Simulation summary

TlHPbF₆ [P1]; DFT (PBEsol); bulk modulus K: 17 GPa
B₃As₂Sb [Imm2]; DFT (r2SCAN); maximum first-shell bond length around boron: 2.273 Å
Sr₃Lu₄O₉ [R32]; DFT (PBEsol); hole effective mass m_h* harmonically averaged over directions: 0.965 mₑ; VRH shear modulus G: 55.92 GPa; Hill Young's modulus E_H: 145.9 GPa; C11: 216.1 GPa; C12: 101.2 GPa
Ga3AlN3Sb [Amm2]; DFT (r2SCAN); computed energy gap: 0.00 eV
Ni₂B [I4/mcm]; OFR2; atomic volume: 8.5 A^3/atom; vs measured: volume = 8.82 Å³/atom (diffraction)
Ta₃MoSi₂ [Fmm2]; MACE-MPA-0 (machine-learned potential); formation energy per atom: -0.49 eV per atom
Ca2PoTe [P4/mmm]; DFT (PBEsol) (remark: doubtful); ε_s: 13.2
BaSnWO₆ [P312], on the lattice of BaPtWO6; DFT (PBEsol) (remark: without LO-TO splitting); highest-frequency Γ mode without LO–TO splitting: 779 cm-1
YTiNi₄Ga₂ [P6̄m2], on the lattice of YScNi4Ga2; DFT (r2SCAN); electronic density of states near the Fermi level (within about 0.2 eV): 0.712 states/eV per atom
Sn4PbTe5 [I4]; MVS; electron effective mass m*: 0.17 mₑ
ordered PtSe₀.₅S₀.₅ [Fmmm]; DFT (PBEsol); atomic volume: 19.8 A^3/atom
MnFeSn₂ [Fm3̄m]; PBEsol+DMFT; largest long-lived d-shell local moment in the paramagnetic state: 3.376 μ_B; maximum short-time (τ = 0) d-shell moment: 3.535 μ_B
K₂HgSiSe₄ [I4̄2m], +1.2% uniaxial strain along [001]; DFT (r2SCAN); frequency of the lowest Γ-point optical mode (negative values denote imaginary frequencies): 33.85 cm-1; mean high-frequency relative permittivity: 5.199; zero-frequency electronic refractive index (directional average): 2.280; signed birefringence (n_ε − n_ω): 0.464
RuPdNi2Ge2 [P4mm]; r2SCAN+rVV10; computed energy gap: 0.00 eV
CdZn₄SSe₄ [R3m]; MACE-MPA-0 (machine-learned potential); C44: 18.35 GPa; isotropic Poisson ratio (VRH): 0.315; longitudinal wave velocity of the polycrystalline aggregate: 4.104 km s⁻¹; isotropic aggregate V_S: 2.132 km s⁻¹; elastic-constant Debye temperature T_D: 245.7 K
CrGe₂ [I4/mmm]; DFT (r2SCAN); frequency of the lowest Γ-point optical mode (negative values denote imaginary frequencies): 191.0 cm-1
Bi₂PbSnO₆ [R3̄]; DFT (r2SCAN); electron effective mass m*: 0.66 mₑ
Sr₄PBiO [I4mm]; MACE-MPA-0+D3(BJ) (machine-learned potential); bulk modulus K: 44 GPa
PtFe₂ [Fm3̄m]; DFT (r2SCAN) (remark: without LO-TO splitting); highest-frequency Γ mode without LO–TO splitting: 215 cm-1
Zn5Se3STe [Cm], +2% biaxial strain in the (001) plane; DFT (PBEsol); frequency of the lowest Γ-point optical mode (negative values denote imaginary frequencies): 50.59 cm-1
Y3PtAl3Sn2 [P-62m]; DFT (PBEsol); bulk resistivity at room temperature: 55.8 micro-ohm cm
ZrNbAs [I4/mmm]; HISS; computed energy gap: 0.00 eV
BaAuIn2Si [I4mm]; DFT (r2SCAN); 300 K lattice-scattering resistivity in the basal plane: 16.71 micro-ohm cm; phonon resistivity ρ_ph parallel to c at T = 300 K: 62.14 micro-ohm cm; electron-phonon coupling constant λ: 0.374; conduction-electron mean free path at 300 K: 10.30 nm
ZrRuCuZn [Pmmm]; DFT (PBEsol); atomic volume: 14.7 A^3/atom